DFT (PBEsol) predicts that Sc$_4$Bi$_3$Se (Pm$\bar{3}$m) (Immm chemical order, 50% hetero-pairs) has an average volume per atom of 24.8 A^3/atom. DFT (PBEsol) gives BaSrRu2O6 (P63/mmc) (at 6 GPa) an average volume per atom of 12.3 A^3/atom. HSEsol gives Co$_5$Ni (Cmmm) (uniaxially strained by +1.6% along [100]) an average volume per atom of 10.9 A^3/atom. r2SCAN+SOC predicts that Ba4Sn (I4/m) has an average volume per atom of 54.9 A^3/atom. PET-OMAD-S (machine-learned potential) predicts that Lu$_4$PAsSb$_2$ (P2/m) has an average volume per atom of 24.1 A^3/atom. DFT (PBEsol) gives W$_2$Ru$_3$Ni (Cm) (under biaxial strain of +2.4% in the (100) plane) an average volume per atom of 14.2 A^3/atom. MACE-MPA-0 (machine-learned potential) predicts that TiNbAl$_6$ (Cmme) (at 2 GPa) has an average volume per atom of 15.3 A^3/atom. PBEsol+D3(BJ) predicts that CaCuOTe (P4/nmm) has an average volume per atom of 21.0 A^3/atom. HSE06 hybrid DFT predicts that NbCoCu$_4$ (F$\bar{4}$3m) has an average volume per atom of 12.4 A^3/atom. BEEF-vdW predicts that Co$_6$NiTa$_2$Ti$_2$ (P3m1) has an average volume per atom of 13.1 A^3/atom. mBEEF gives B2 NiTi (Pm$\bar{3}$m) an average volume per atom of 13.2 A^3/atom. Measurements on NiTi (P21/m) find a volume of 13.73 Å³/atom (diffraction). EAM (force field) predicts that TiCo$_2$Al$_2$ (R3m) (uniaxially strained by -2% along [0001]) (remark: doubtful: it relaxed to a cell whose proportions differ from the given one's by over 8%) has an average volume per atom of 14.4 A^3/atom. MACE-MPA-0 (machine-learned potential) gives Nb2Se (C2/m) an average volume per atom of 18.8 A^3/atom. In experiments on it, the volume is 18.51 Å³/atom (diffraction). DFT (PBEsol) predicts that La$_6$BiSe$_8$ (Fm$\bar{3}$m) has an average volume per atom of 28.9 A^3/atom. DFT (PBEsol) predicts that Al$_6$P$_2$AsSb$_3$ (P3m1) has an average volume per atom of 25.1 A^3/atom. r2SCAN meta-GGA gives Pb$_2$Sn$_2$MgS$_5$ (R3m) an average volume per atom of 24.0 A^3/atom. GFN1-xTB (tight binding) predicts that InGa$_6$As$_6$Sb (R3m) (at 2 GPa) has an average volume per atom of 24.1 A^3/atom. PET-OMat-S (machine-learned potential) gives CoNi12Ag3 (P4/mmm) an average volume per atom of 12.0 A^3/atom. SevenNet-l3i5 (machine-learned potential) predicts that ZrNb$_3$Si$_2$ (Fmm2) (under biaxial strain of +2% in the (010) plane) has an average volume per atom of 17.5 A^3/atom. LAK predicts that cubic SrTiO3 (Pm-3m) has an average volume per atom of 12.2 A^3/atom. Measurements on it find a volume of 11.85 Å³/atom (diffraction). SevenNet-l3i5 (machine-learned potential) predicts that Ba$_4$ZnCuF$_{12}$ (C2/m) has an average volume per atom of 16.0 A^3/atom. r2SCAN meta-GGA gives Mo$_8$Cr (I4/mmm) (under biaxial strain of +1% in the (001) plane) an average volume per atom of 15.4 A^3/atom. r2SCAN meta-GGA gives Fe$_3$AlGe$_2$ (P6/mmm) (remark: doubtful) an average volume per atom of 14.6 A^3/atom. MACE-MPA-0 (machine-learned potential) gives ZrCr$_2$B$_4$ (Immm) an average volume per atom of 9.3 A^3/atom. r2SCAN meta-GGA predicts that NbPt$_8$ (I4/mmm) has an average volume per atom of 15.5 A^3/atom. PET-OMat-S (machine-learned potential) gives Co$_5$Cu (P2/m) (under biaxial strain of -1.5% in the (010) plane) an average volume per atom of 10.8 A^3/atom. r2SCAN meta-GGA gives Sc2Te3 (Fddd) (at 1 GPa) an average volume per atom of 29.7 A^3/atom. When Sc2Te3 (Fddd) at ambient pressure is measured, the volume is 29.41 Å³/atom (298 K, diffraction). DFT (PBEsol) gives RbNaZnO$_2$ (C2/c) an average volume per atom of 15.7 A^3/atom. r2SCAN+rVV10 gives Ge$_3$S$_5$Te (P3m1) an average volume per atom of 20.9 A^3/atom. DFT (PBEsol) predicts that In$_4$GaAs$_4$Sb (R3m) has an average volume per atom of 28.3 A^3/atom. PET-MAD-S 1.6 (machine-learned potential) gives BeZn$_5$Se$_2$Te$_4$ (P3m1) an average volume per atom of 25.6 A^3/atom. r2SCAN meta-GGA gives Sr4MgZnSb4 (Cm) (-1.5% biaxial strain in the (001) plane) an average volume per atom of 33.0 A^3/atom.